Computed values

OP2Zr2 (C2/m, #12), (100)-plane biaxial strain: -2%
functional: HISS+SOC
volume: 18.3 Å³ per atom

O2Te (C2, #5), at a pressure of 3 GPa
functional: BEEF-vdW
volume: 15.3 Å³ per atom
observed: O2Te (P41212) at ambient pressure: volume = 14.70 Å³/atom (diffraction)

SbCrO3 (R3c)
functional: HISS
remark: doubtful
volume: 12.4 Å³ per atom

MgS5Zn4 (R3m, #160)
functional: PET-OMAD-S+D3(BJ) (machine-learned potential)
elastic constant C44: 22.31 GPa
Poisson's ratio (Hill average): 0.336
longitudinal speed of sound in a polycrystal: 5.434 km/s
transverse speed of sound in a polycrystal: 2.699 km/s
elastic Debye temperature: 336.3 K

MgSe5Zn4 (I-4, #82)
functional: HSE06 hybrid DFT
calculated smallest direct gap: 2.650 eV

AsCa4ClTe2 (I4/mmm, #139)
functional: r2SCAN meta-GGA
remark: doubtful
electron effective mass: 0.38 electron masses

Cs2Cd2OSe2 (C2/m)
functional: r2SCAN meta-GGA
formation energy: -1.20 eV per atom

BGa5N6 (P3m1, #156)
functional: DFT (PBEsol)
elastic constant C13: 98.96 GPa
elastic constant C33: 463.8 GPa
elastic constant C44: 90.10 GPa
Poisson's ratio (Hill average): 0.402

BaCa2Ta2O8 (R3m)
functional: r2SCAN+D3(BJ)
remark: doubtful: it includes the strain energy of another functional's geometry
energy of mixing from Ba3Ta2O8 and Ca3Ta2O8 in the R-3m structure: 65.54 meV/atom

Ir2ZnZr (Fm-3m, #225)
functional: DFT-LDA
calculated band gap: 0.00 eV

FeCo3B2 (Fmm2)
functional: r2SCAN meta-GGA
remark: doubtful: the cell and its end members may not have kept one structure
energy of mixing from Fe2B and Co2B in the I4/mcm structure: -20.57 meV/atom

PdScSnZn (F-43m, #216)
functional: DFT (PBEsol)
bulk modulus: 107 GPa

C5H3ClN2O2 (P1, #1), at a pressure of 6 GPa
functional: DSH
calculated band gap: 4.39 eV

Cd3Mg2S4Se (R3m, #160), (10-10)-plane biaxial strain: -0.75%
functional: DFT (PBEsol)
volume: 24.3 Å³ per atom

Si3Sn5 (Cm, #8)
functional: PET-OMAD-S (machine-learned potential)
remark: without LO-TO splitting
highest zone-center phonon: 334 cm⁻¹

BaO3Zr (I4/mcm, #140), [110], [001] shear strain component = +4.5%
functional: AM05
mean electronic relative permittivity: 4.922
long-wavelength refractive index (mean over directions): 2.219
observed: unstrained BaO3Zr (Pm-3m): electronic permittivity = 4